{"compound": "ScNi", "space_group": "Pm3̄m, cubic", "method": "r2SCAN", "lattice constant a [Å]": 3.147, "density [g/cm³]": 5.523, "⟨dNN⟩ [Å]": 2.725, "minimum nearest-neighbour distance [Å]": 2.725, "experiment": "a = 3.171 Å (diffraction)"}
{"compound": "B2 NiMn", "system": "Bi(Ni), 1/16 substitution", "method": "r2SCAN", "lattice constant a [Å]": 2.961, "mean dopant–neighbour distance over the 8 closest atoms [Å]": 2.709, "volume change per atom [%]": 4.310}
{"compound": "NbPd2", "space_group": "Immm", "method": "r2SCAN", "lattice constant a [Å]": 2.832, "lattice parameter b [Å]": 3.924, "c-axis lattice parameter [Å]": 8.412}
{"compound": "Zr₄NbN₄", "space_group": "I4/m, tetragonal", "method": "r2SCAN", "lattice constant a [Å]": 7.113, "c-axis lattice parameter [Å]": 4.628}
{"compound": "α-tellurium dioxide", "system": "Mn(Te), 1/16 substitution", "method": "r2SCAN", "lattice constant a [Å]": 4.831, "c-axis lattice parameter [Å]": 7.641, "mean dopant–neighbour distance over the 4 closest atoms [Å]": 1.792, "volume change per atom [%]": -1.399}
{"compound": "L12 Pt₃Ag", "system": "Li(Pt), 16.7% Li-doped", "method": "r2SCAN", "lattice constant a [Å]": 3.942, "mean dopant–neighbour distance over the 12 closest atoms [Å]": 2.788, "volume change per atom [%]": -1.906}
{"compound": "2H-NbS2", "space_group": "P63/mmc", "system": "Br substituting for S, 2.78% Br", "method": "r²SCAN+rVV10", "lattice constant a [Å]": 3.342, "c-axis lattice parameter [Å]": 12.14, "mean dopant–neighbour distance over the 3 closest atoms [Å]": 2.706, "volume change per atom [%]": 1.071}
{"compound": "wolframite-type InVO4", "space_group": "P2/c", "system": "C substituting for O (4-fold site), 1 in 32", "method": "HSE06", "remark": "doubtful: the cells may differ in a second way, such as a distortion that only some of them made, so their differences needn't come from the stated change", "lattice constant a [Å]": 4.755, "lattice parameter b [Å]": 5.804, "c-axis lattice parameter [Å]": 5.116, "volume change per atom [%]": 6.685}
{"compound": "Pb₂CdTe₃", "space_group": "P3̄m1, trigonal", "method": "r2SCAN", "lattice constant a [Å]": 4.514, "c-axis lattice parameter [Å]": 11.05}
{"compound": "TeSe2", "space_group": "C2", "system": "Al substituting for Te, 1 in 8", "method": "r²SCAN+D3(BJ)", "lattice constant a [Å]": 7.416, "lattice parameter b [Å]": 4.223, "c-axis lattice parameter [Å]": 5.328, "mean dopant–neighbour distance over the 2 closest atoms [Å]": 2.461, "volume change per atom [%]": -4.273}
{"compound": "GST124 (GeSb₂Te₄)", "space_group": "Pbam, orthorhombic", "method": "r²SCAN+rVV10", "lattice constant a [Å]": 8.023, "lattice parameter b [Å]": 14.02, "c-axis lattice parameter [Å]": 4.161, "density [g/cm³]": 5.867, "⟨dNN⟩ [Å]": 2.841, "avg. interlayer spacing [Å]": 7.008, "experiment": "GeSb2Te4 (stable, layered, R-3m): density = 6.467 g/cm³ (calculated from lattice parameters)"}
{"compound": "ordered InP₀.₅As₀.₂₅Sb₀.₂₅", "space_group": "P4̄m2, tetragonal", "method": "r2SCAN", "lattice constant a [Å]": 4.328, "c-axis lattice parameter [Å]": 12.22}
{"compound": "WNi₄", "space_group": "C2/m, monoclinic", "system": "Pt(Ni), 1/24 substitution", "method": "r2SCAN", "lattice constant a [Å]": 8.054, "lattice parameter b [Å]": 3.535, "c-axis lattice parameter [Å]": 5.706, "mean dopant–neighbour distance over the 12 closest atoms [Å]": 2.587, "volume change per atom [%]": 1.652}
{"compound": "Ta10Ge7", "space_group": "P-31m", "system": "Sn substituting for Ge (6-fold site), 1 in 14", "method": "r2SCAN", "lattice constant a [Å]": 7.774, "c-axis lattice parameter [Å]": 5.442, "mean dopant–neighbour distance over the 6 closest atoms [Å]": 2.660, "volume change per atom [%]": 1.583}
{"compound": "Pd5Al3", "space_group": "P63/mcm", "method": "r2SCAN", "lattice constant a [Å]": 7.214, "c-axis lattice parameter [Å]": 5.226}
{"compound": "Mn₂CoGa", "space_group": "F4̄3m, cubic", "system": "Pt(Co), 1/8 substitution", "method": "r2SCAN", "lattice constant a [Å]": 5.937, "mean dopant–neighbour distance over the 8 closest atoms [Å]": 2.639, "volume change per atom [%]": 2.271}